Simulation summary

## orthorhombic distrontium germanide, temperature: 600
r2SCAN meta-GGA results
κ_L along c at 600 K (r2SCAN-BTE): 0.75 W/mK

## ZnAlAsSe(010) slab (space group No. 31)
r2SCAN meta-GGA results
specific surface energy: 0.37 J/m^2

## MnFeAl2 (space group P4/mmm)
r2SCAN meta-GGA results
magnetization M: 0.00 Bohr magnetons per atom
measured: MnFeAl2 (alloy, Pm-3m): saturation moment per atom = 0.44 μB (2 K, SQUID)

## zinc-blende Ge0.5Si0.5 (space group No. 216), temperature: 600, bands: hse06, doping: 19
Boltzmann transport with scattering in proportion to the density of states (r²SCAN's bands fitted to HSE06's, with spin-orbit coupling) results
S (n_e = 10¹⁹ cm⁻³, T = 600 K, τ⁻¹ ∝ DOS): -351 uV/K
p-type Seebeck coefficient S (10¹⁹ cm⁻³, 600 K, DOS-proportional scattering): 269 uV/K

## ZnBeTe2 (space group I-42d), temperature: 600, bands: hse06, carriers: electrons, doping: 19
AMSET without the carriers' screening of phonons (r²SCAN's bands fitted to HSE06's, with spin-orbit coupling) results
Seebeck coefficient calculated with AMSET at 600 K and an electron concentration of 10¹⁹ cm⁻³: -374 uV/K
(S²σ)_max (n-type, T = 600 K, AMSET): 40.2 μW/(cm K²)
maximum n-type power factor along the best axis at 600 K (AMSET): 42.9 μW/(cm K²)
thermoelectric power factor (PF) anisotropy ratio, best/worst axis, with electron doping optimised for the best axis (AMSET, T = 600 K): 1.2
peak n-type ZT at 600 K with an assumed lattice thermal conductivity: 0.70

## Bi4GaTe7 (space group No. 164)
r²SCAN+rVV10, for the best-conducting or the mean polarisation results
remark: above a zero of ε1 at 0.19 eV that is too damped to count
E_pl of the lowest plasmon mode (best-conducting or average polarization): 16.33 eV

## Sc3Bi2Se (space group No. 164)
r2SCAN meta-GGA results
bulk modulus K: 70 GPa

## TaRu2 (space group No. 62)
r²SCAN+rVV10 results
mass per unit volume: 14.23 g/cm³
formation energy ΔE_cp relative to the most competing phases: 41 meV per atom
energy of cohesion: 7.55 eV atom⁻¹
density of states at the Fermi energy: 0.61 per eV per atom

## Pd3Se2 (space group R32)
a learned potential, harmonic, on a structure that the potential relaxed and DFT didn't results
MLIP-predicted lowest ω_opt(Γ) (< 0 if imaginary): 117 cm^-1
ω_max(Γ) (MLIP, no LO-TO splitting): 229 cm^-1
minimum phonon frequency over cell-doubling q-points with a machine-learned interatomic potential (negative values denote imaginary frequencies): 52 cm^-1
most negative phonon frequency (MLIP, 0 if no imaginary modes): 0 cm^-1
MLIP maximum phonon frequency: 237 cm^-1
mean phonon frequency ⟨ω⟩ (MLIP): 150 cm^-1

## molybdenum dibromide dioxide (MoO2Br2) (space group No. 9)
Boltzmann equation in r²SCAN+D4 results
off-diagonal share of the lattice thermal conductivity at 300 K from r2SCAN Boltzmann transport: 5.94 %
isotropic average of the lattice thermal conductivity tensor at 300 K (Boltzmann transport, r2SCAN meta-GGA): 2.11 W/mK
mean relative phonon linewidth at 300 K (dispersion-corrected r2SCAN): 2.4 %
smallest principal value of the lattice thermal conductivity tensor at 300 K from the Boltzmann transport equation with r²SCAN: 0.49 W/mK
r2SCAN+rVV10 anisotropy ratio (max/min) of the lattice thermal conductivity at 300 K: 6.76

## Ta6Co7 (space group No. 166)
Meep, on r²SCAN results
wire-grid PER at 193 nm: 19.5 dB
WGP transmittance at 193 nm: 32 %

## Ag2ZnSnTe3Se (space group Cm)
DFT (PBEsol) results
E_f: -0.18 eV atom⁻¹